Calculated properties

With HSE, we obtain for AuGa₂MnRh₂Ti₂ in No. 115 a ΔE_f of -0.55 eV/atom.
Calculations on Al₄CoNi₂Pt in No. 38 with r²SCAN yield a ΔE_f of -0.74 eV/atom.
With r²SCAN, we obtain for BaZn2Si in R3m a volume per atom of 23.8 Å3/atom.
With LDA, we obtain for Ni₂PuSi₂ in No. 139 a N(E) within ~0.4 eV of E_F of 1.688 states/eV per atom and a max. atomic spin moment m_s of 4.603 μ_B.
With optB86b-vdW, we obtain for FeS₄Ti₂ in No. 227 (remark: not the ground state) a theoretical E_g of 0.00 eV.
Calculations on Pb₃SeSi in No. 74 (constrained to the Ba₃SiSe lattice) with r²SCAN yield a N(E) within ~0.2 eV of E_F of 0.572 states/eV per atom.
When ClKO2 (Cmcm) is measured, the volume is 18.07 Å³/atom (293 K, diffraction). With r²SCAN, we obtain for ClKO₂ in No. 63 a volume per atom of 17.7 Å3/atom.
Calculations on Al₄Cu₂NbW in No. 5 with GGA-PBEsol yield a ΔE_f of -0.10 eV/atom.
Calculations on ordered CdS₀.₂₅Se₀.₅Te₀.₂₅ in No. 160 with PET-MAD-S 1.6 (machine-learned potential) (remark: without LO-TO splitting) yield a highest phonon wavenumber at q = 0 (without LO–TO splitting) of 266 cm⁻¹.
Calculations on sulfur trioxide (SO₃) in No. 40 with HSE06+D3 yield a theoretical E_g of 7.00 eV.
With rSCAN, we obtain for Y2O2Te in I4/mmm (+2% biaxial strain in the (110) plane, other dimensions held) a hole effective mass (harmonic mean over directions) of 0.442 mₑ, an energy difference ΔE with respect to the unstrained lattice of 9.010 meV per atom and an average of the two in-plane principal stresses (tension taken as positive) of 3.713 GPa.
Calculations on La₄NiO₈ in No. 65 (ε_[001] = +1%, uniaxial) with PET-OMat-S (machine-learned potential) yield a volume per atom of 14.0 Å3/atom.